DFT (PBE) predicts that LiSGaF (LiSrGaF$_{6}$) has a density of 3.71 g/cm³, an energy above competing phases of -28 meV/atom and a cohesive energy of 4.59 eV/atom. DFT (r2SCAN) predicts that Ag1 In3 Zr5 (space group P6$_{3}$/mcm) has a volume of 21.9 Å³ per atom. r2SCAN+U gives NaSrFe2O6 (space group P4/mmm) a density of 4.84 g/cm³, an energy above competing phases of 113 meV/atom and a states at Fermi level of 0.29 per eV per atom. r2SCAN+rVV10 predicts that Cl1 Cu1 Se1 Te1 (space group P2$_{1}$/c) has a density of 5.08 g/cm³, an energy above competing phases of -23 meV/atom and a cohesive energy of 3.06 eV/atom. r2SCAN+rVV10 gives Br6 Ra1 Th1 (space group Cmme) an energy of formation of -2.14 eV per atom. DFT (PBE) gives Bi1 Mg1 Zr1 (space group P4/nmm) a volume of 24.8 Å³ per atom. DFT (PBE) gives magnesium silicide (Mg$_{2}$Si) (space group P$\bar{6}$2m) an energy of formation of -0.10 eV per atom. Experimentally, Mg2Si (Fm-3m) has a formation enthalpy of -67 kJ/mol, or -0.23 eV/atom. r2SCAN+U+rVV10 predicts that Cl6 Mn1 Ni1 (space group R$\bar{3}$) has a volume of 20.1 Å³ per atom.